Compound	Space group	System	Theory	Remark	Result	experimental value
cubic perovskite TiSrO3	-	(001) in-plane biaxial strain of +2%, no out-of-plane cell relaxation	DFT (LDA)	doubtful	hole mass (harmonic mean over directions) 1.175 m_e	-
Cs3RbCl4	Cmmm	+1% biaxial strain in the (001) plane	DFT-PBE	-	lattice constant a 8.403 Å; lattice constant b 16.80 Å; lattice constant c 4.144 Å; density 3.555 g/cm³; mean distance to the nearest neighbour 3.585 Å; shortest distance from Rb to its first shell of neighbours 3.566 Å	-
SnZn4SiO8	I-4, tetragonal	-	rigid-ion Morse (force field)	-	volume 12.4 Å³/atom	-
ZrCo6Ge6	P6/mmm	-1.5% biaxial strain in the (0001) plane	DFT-PBEsol	-	density of states within about 0.4 eV of the Fermi level 0.755 states/eV per atom	-
SnHfPb2O6	I4mm, tetragonal	-	DFT-PBEsol	-	lattice constant a 5.799 Å; lattice constant c 8.267 Å; density 9.647 g/cm³; mean distance to the nearest neighbour 2.137 Å; shortest distance from O to its first shell of neighbours 2.002 Å; longest distance from O to its first shell of neighbours 2.146 Å	-
rutile NiF2	P42/mnm	-	DFT-PBE	-	largest spin moment on one atom 1.655 μB	ordered moment 1.99 μB (for Ni, at a low temperature)
TaTe2	Pa-3	-	r2SCAN+rVV10	-	density of states within about 0.4 eV of the Fermi level 1.087 states/eV per atom	-
Ti3SrBa2O9	P-3m1, trigonal	-	DFT-PBE	-	mean electron mass 0.59 m_e	-
GaInO3 II	-	ε_biax = +2% in the (0001) plane	DFT-PBEsol	without LO-TO splitting	top optical phonon 654 cm-1	-
In3AlN2Sb2	Cmm2	at 3 GPa	rev-vdW-DF2	-	density of states within about 0.2 eV of the Fermi level 0.263 states/eV per atom	-
ZnNi2Ge	Fm-3m, cubic	-	DFT-PBEsol	without LO-TO splitting	top optical phonon 220 cm-1	-
VO2(B)	-	-	DFT-PBE	-	net moment 0.33 μB/atom	-
Ga4CdZnO8	F-43m, cubic	ε_biax = -4.5% in the (001) plane	DFT-PBEsol	-	calculated smallest direct gap 2.058 eV	-
GaMn3	Pm-3m, cubic	-	DFT-PBEsol	-	density of states within about 0.2 eV of the Fermi level 1.366 states/eV per atom; mean Fermi velocity 2.042 10⁵ m/s; spin polarisation near the Fermi level 51.27 %; largest spin moment on one atom 1.410 μB	GaMn3 (D0_22, I4/mmm): ordered moment 3.29 μB (for Mn, 2b site, total magnitude, tilted 21 deg from c-axis, neutron diffraction)
NbZrSnSe6	-	sheet	DFT-PBEsol	-	density of states within about 0.2 eV of the Fermi level 0.286 states/eV per atom; mean in-plane Young's modulus of the sheet 49.31 N/m	-
Zn4S2SeTe	Pmm2, orthorhombic	(010) in-plane biaxial strain of -3%, no out-of-plane cell relaxation	MACE-MPA-0 (machine-learned potential)	-	energy relative to the unstrained cell 18.56 meV/atom; mean in-plane stress, positive in tension -4.556 GPa	-
W2ZnCdO8	P2, monoclinic	(100) in-plane biaxial strain of +3%, no out-of-plane cell relaxation	DFT-PBEsol	doubtful	hole mass (harmonic mean over directions) 1.273 m_e; energy relative to the unstrained cell 17.97 meV/atom	-
ferroelectric TaLiO3	-	-	hybrid DFT (HSE06)	-	calculated band gap 5.38 eV	band gap 4.71 eV (UV absorption edge)
SnCuMg6	Amm2, orthorhombic	ε_biax = +1% in the (001) plane	DFT-PBE	-	lattice constant a 5.011 Å; lattice constant b 6.236 Å; lattice constant c 11.01 Å; density 3.168 g/cm³; mean distance to the nearest neighbour 2.943 Å; shortest distance from Cu to its first shell of neighbours 2.794 Å	-
ScAuAsCl	P3m1, trigonal	-	PBE+rVV10L	doubtful	mean Fermi velocity 1.816 10⁵ m/s	-
AlScInAs3	Imm2, orthorhombic	-	DFT-PBEsol	-	volume 26.2 Å³/atom	-
SiO2	P6222	-	DFT (LDA)	doubtful: it includes the strain energy of another functional's geometry	energy of formation -3.15 eV/atom	SiO2 (phase not stated): formation enthalpy -217.7 kcal/mol (298 K, crystalline)
VZr2HfN4	Pmm2, orthorhombic	[010] axis strained uniaxially by +1.2%	PET-OMat-S (machine-learned potential)	-	volume 11.4 Å³/atom	-
NaInRbKCl6	F-43m, cubic	-	DFT (r2SCAN)	-	calculated smallest direct gap 3.850 eV	-